crystal	space group	system	theory	remark	result	experiment
C16H12N8Se2	P-1	at 4.5 GPa	rVV10	doubtful	CBM effective mass 3.16 mₑ	-
WCo2	No. 12	pressure: 3 GPa	HISS	-	calculated energy gap 0.00 eV	-
Fe2Al	P-3m1	-	revTPSS	doubtful: it includes the strain energy of another functional's geometry	E_form -0.23 eV/atom	-
Bi2TeO6	Cmce	-3% biaxial strain in the (100) plane, other dimensions held	HSE06	-	calculated Eg (direct) 3.124 eV	-
SnGe3	No. 115	-	HSE06	doubtful: it includes the strain energy of another functional's geometry	E_form 0.05 eV/atom	-
β-AgGaO2	-	-	r²SCAN	-	median optical transition energy 6.702 eV	-
pyrite PdSe2	-	uniaxial [010] strain of +2%	HSE06	-	calculated energy gap 0.00 eV	unstrained PdSe2 (Pbca): band gap 0.4 eV (powder, resistivity)
HfW2TaC4	No. 12	-	WC	-	calculated energy gap 0.00 eV	-